DFT results

r2SCAN+rVV10 run on Hf(CN2)2 (C2/c) (remark: without LO-TO splitting) finished: highest phonon wavenumber at q = 0 (without LO–TO splitting) = 2140 cm-1
rev-vdW-DF2 run on cubic NaTaO3 (Pm-3m) finished: cell volume per atom = 12 Å³ per atom [measured: volume 12.15 Å³/atom (diffraction)]
r2SCAN meta-GGA run on SrTa₂O₆ (Pbam) finished: electronic part of the relative permittivity (ε_el) = 4.37, lowest optical phonon frequency = 53 cm-1, max. Gamma-point phonon frequency (incl. LO/TO splitting) = 879 cm-1, refractive index for light polarised along the slowest principal axis = 2.21, largest principal value of Z*(Ta) = 8.25 e
r2SCAN meta-GGA run on BaW₂P₂ (Amm2) finished: ΔH_f = -0.6 eV/atom
r2SCAN meta-GGA run on SrCo₂Ga₃Al₆ (P6/mmm) finished: ΔH_f = -0.4 eV/atom
r2SCAN+rVV10 run on NdOs4B4 (P42/n) (remark: 4f moments left out) finished: net spin moment = 0.0 μB per atom
r2SCAN meta-GGA run on Rb₂(N₃)Br (R3̄m), window: 80 400 finished: phonon frequency ω of the strongest Raman-active mode with 80 < ω < 400 cm⁻¹ = 113 cm-1, Raman efficiency of the most intense line between 80 and 400 cm⁻¹ = 372.1 10⁻⁹ per cm and steradian, total Raman efficiency S_tot in the 80–400 cm⁻¹ window without LO lines = 375.9 10⁻⁹ per cm and steradian, integrated intensity of the strongest Raman peak between 80 and 400 cm⁻¹ relative to the total above 50 cm⁻¹ (LO modes excluded) = 92 %, highest Γ-point phonon frequency without LO–TO splitting = 2144 cm-1
r2SCAN meta-GGA run on rhombohedral perovskite LaGaO₃, temperature: 300 finished: four-phonon contribution to the total scattering rate of heat-carrying phonons at 300 K (BTE, r2SCAN) = 18 %, phonon mean free path at 50% cumulative lattice thermal conductivity at 300 K (BTE, r2SCAN) = 2.8 nm